First-principles data

crystal & symmetry & system & experimental value & method & remark & result \\
\hline
Ta$_2$MnS$_2$Se$_4$ & No. 156 & - & - & mBEEF & - & maximum site-projected spin moment 3.568 μ_B \\
CaFeOTe & No. 11 & -2% biaxial strain in the (001) plane & - & DFT-r2SCAN & - & maximum site-projected spin moment 3.401 μ_B; E$_{strained}$ − E$_{unstrained}$ 7.539 meV atom⁻¹; average in-plane stress (tensile positive) -2.966 GPa \\
MnGa2Se4 & I-4 & +0.5% uniaxial strain along [001] & unstrained MnGa2Se4 (I-4): ordered moment 4.8 μB (for Mn, neutron powder diffraction at 4.2 and 3 K) & DFT-PBEsol & - & maximum site-projected spin moment 4.060 μ_B; median of the optical transition energies 4.382 eV; E$_{strained}$ − E$_{unstrained}$ 0.055 meV atom⁻¹; uniaxial stress (+ tensile, − compressive) 0.169 GPa \\
BaOsF6 & R-3m & at 10 GPa & - & DFT (LDA) & - & maximum site-projected spin moment 1.520 μ_B \\
Sr$_2$IrInO$_6$ & No. 12 & -0.75% biaxial strain in the (001) plane & - & DFT-HSE06 & - & maximum site-projected spin moment 1.276 μ_B \\
H$_4$CuO$_2$Cl$_2$ & No. 53 & at 5 GPa & - & PBEsol0 & - & maximum site-projected spin moment 0.726 μ_B \\
ordered Cd$_2$Mn$_3$Te$_{0.5}$S$_{1.5}$Se$_3$ & No. 6 & spins alternating (010) planes & - & HLE17 & - & maximum site-projected spin moment 4.487 μ_B \\
CsCrSb$_2$S$_7$ & No. 5 & spins parallel & - & DFT (LDA) & doubtful: the cell isn't fully relaxed & maximum site-projected spin moment 2.719 μ_B \\
MnReIr$_8$ & No. 83 & spins parallel & - & BLYP & - & maximum site-projected spin moment 3.074 μ_B \\
MnNiGe & P63/mmc & spins up-up-down-down & - & rVV10 & - & maximum site-projected spin moment 2.873 μ_B; energy relative to the ferromagnetically initialized state 16.09 meV per Mn atom \\
FeIn$_2$ & No. 70 & on the lattice of OsIn2 & - & DFT-HSE06 & - & maximum site-projected spin moment 2.913 μ_B \\
TiAlCr$_2$N$_4$ & No. 25 & at 4.5 GPa & - & DFT-HSE06 & - & maximum site-projected spin moment 2.712 μ_B \\